{"compound": "InBiPCl", "system": "sheet", "method": "GGA-PBEsol", "remark": "doubtful", "work function [eV]": 5.07}
{"compound": "GePd6Si2", "space_group": "P-62m", "method": "MACE-MPA-0 (machine-learned potential)", "remark": "without LO-TO splitting", "highest zone-center phonon frequency [cm-1]": 341}
{"compound": "germanium monophosphide", "system": "two-dimensional (2D) nanosheet, -1% equibiaxial in-plane strain", "method": "PBE0@PBE", "electron affinity [eV]": 3.26}
{"compound": "Zn5SSe3Te", "space_group": "Imm2", "system": "-1.5% biaxial strain in the (001) plane", "method": "GGA-PBEsol", "energy relative to the unstrained cell [meV/atom]": 2.757, "mean in-plane stress, positive in tension [GPa]": -1.182}
{"compound": "rutile-type zirconium(IV) oxide", "space_group": "P4_2/mnm", "measured": "ZrO2 (phase not stated): band gap = 5.8 eV (gate oxide)", "method": "GGA-PBE", "calculated band gap [eV]": 3.58}
{"compound": "Cs2K3LiO2Te", "space_group": "P-4m2", "method": "MS2", "remark": "doubtful: it includes the strain energy of another functional's geometry", "formation energy [eV/atom]": -1.11}
{"compound": "MoN2Si", "space_group": "P3m1", "method": "GGA-PBE", "density [g/cm³]": 5.980, "mean distance to the nearest neighbour [Å]": 1.825, "lattice constant a [Å]": 2.894, "lattice constant c [Å]": 5.820, "mean distance from the Si site to its 4 nearest neighbours [Å]": 1.757}
{"compound": "epsilon-iron monosilicide", "system": "-2% strain applied along the [001] axis", "measured": "unstrained FeSi (cubic B20, P213): highest zone-centre phonon = 436 cm⁻¹ (Raman scattering)", "method": "GGA-PBE", "remark": "without LO-TO splitting", "highest zone-center phonon frequency [cm-1]": 477}
{"compound": "wurtzite InAs", "space_group": "P63mc", "system": "-4.5% biaxial strain in the (0001) plane, other dimensions held", "method": "revPBE", "lowest optical phonon at the zone centre (negative if imaginary) [cm⁻¹]": 33.90}
{"compound": "GaGe2SbTe5", "space_group": "P3m1", "system": "+1% biaxial strain parallel to (0001)", "method": "rev-vdW-DF2", "remark": "doubtful", "density of states within about 0.2 eV of the Fermi level [states/eV per atom]": 0.281}
{"compound": "V2WMoS8 (vanadium tungsten molybdenum sulfide)", "space_group": "Pmm2", "system": "+3% biaxial strain parallel to (010)", "method": "PBE+D3(BJ)", "volume [Å³/atom]": 17.6}
{"compound": "Li4OS3Sn", "space_group": "Cmc2_1", "method": "SevenNet-l3i5 (machine-learned potential)", "lowest optical phonon at the zone centre (negative if imaginary) [cm⁻¹]": 54.46}
{"compound": "tetragonal calcium disilicide", "measured": "CaSi2 (P-3m1): volume = 22.25 Å³/atom (diffraction)", "method": "GGA-PBEsol", "volume [Å³/atom]": 20.0}
{"compound": "intermetallic La2FeNiGa4", "space_group": "Amm2", "system": "+2.4% biaxial strain parallel to (001)", "method": "vdW-DF-C09", "calculated band gap [eV]": 0.00}
{"compound": "bismuth antimonate", "space_group": "Cmmm", "system": "+1.6% biaxial strain parallel to (001)", "method": "rev-vdW-DF2", "hole mass (harmonic mean over directions) [m_e]": 0.730, "energy relative to the unstrained cell [meV/atom]": 5.169, "mean in-plane stress, positive in tension [GPa]": 3.771}
{"compound": "V3Co20B6 (vanadium cobalt boride)", "space_group": "Fm-3m", "method": "GGA-PBE", "net magnetic moment [μB/atom]": 0.44}
{"compound": "InGaAlP3 (indium gallium aluminum phosphide)", "space_group": "P3m1", "system": "-2% biaxial strain parallel to (0001)", "method": "r²SCAN", "calculated band gap [eV]": 1.43}
{"compound": "Cd2STe", "space_group": "P3m1", "system": "+4.5% biaxial strain parallel to (0001)", "method": "WC", "remark": "doubtful: the gap is so narrow that the bands may be crossed or inverted", "calculated smallest direct gap [eV]": 0.144}
{"compound": "FeMnO6P2", "space_group": "R3", "system": "-1.5% biaxial strain parallel to (0001)", "method": "MACE-MPA-0 (machine-learned potential)", "remark": "doubtful: it relaxed to a cell whose proportions differ from the given one's by over 8%", "energy relative to the unstrained cell [meV/atom]": 1.714, "mean in-plane stress, positive in tension [GPa]": -0.810}
{"compound": "InGa2B3N6", "space_group": "P3m1", "system": "at 4.5 GPa", "method": "vdW-DF2", "calculated band gap [eV]": 0.72}
{"compound": "TiWIn6", "space_group": "C2/m", "method": "PET-OMat-S (machine-learned potential)", "volume [Å³/atom]": 21.1}
{"compound": "BST 50/50", "space_group": "Pm", "measured": "BaSrTi2O6 (alloy, Pm-3m): smallest direct gap = 3.96 eV (film, optical transmittance)", "method": "GW (G₀W₀@PBE)", "calculated smallest direct gap [eV]": 3.892}
{"compound": "CN3Nb2Ta2", "space_group": "P4/mmm", "system": "pressurized to 8 GPa", "method": "LDA", "density of states within about 0.2 eV of the Fermi level [states/eV per atom]": 0.466}
{"compound": "CsMn4O8 (cesium manganese oxide)", "space_group": "I4/m", "method": "PBE+U", "largest spin moment on one atom [μB]": 3.540}
{"compound": "orthorhombic barium metatitanate", "system": "+2.4% biaxial strain parallel to (001)", "measured": "unstrained BaTiO3 (Amm2): volume = 12.87 Å³/atom (diffraction)", "method": "rigid-ion Morse (force field)", "remark": "doubtful", "volume [Å³/atom]": 13.3}
{"compound": "platinum disulphide", "space_group": "P-3m1", "measured": "a = 3.55 Å (CdI2 type), density = 7.66 g/cm³ (hexagonal, powder)", "method": "PBE+D3(BJ)", "lattice constant a [Å]": 3.579, "lattice constant c [Å]": 4.665, "density [g/cm³]": 8.316, "mean distance to the nearest neighbour [Å]": 2.392}
{"compound": "AsIn3P2", "space_group": "Pmn2_1", "method": "PET-MAD-S 1.6 (machine-learned potential)", "formation energy [eV/atom]": -0.37}
{"compound": "YInN2 (yttrium indium nitride)", "space_group": "P4/mmm", "method": "PBE+D2", "calculated band gap [eV]": 0.00}
{"compound": "SSbScTe2", "space_group": "R3m", "method": "optB88-vdW", "bulk modulus [GPa]": 42}
{"compound": "rock-salt potassium bromide", "measured": "volume = 35.94 Å³/atom (diffraction)", "method": "r²SCAN", "volume [Å³/atom]": 35.7}
{"compound": "intermetallic CaPd5", "space_group": "P6/mmm", "system": "applied [11-20]–[0001] shear of +2.25%", "method": "rVV10", "density of states within about 0.2 eV of the Fermi level [states/eV per atom]": 0.943, "energy relative to the unstrained cell [meV/atom]": 1.384, "shear stress [GPa]": 1.044}
{"compound": "Ge2MgO6Zn", "space_group": "R3", "system": "pressurized to 6 GPa", "method": "GGA-PBEsol", "volume [Å³/atom]": 9.6}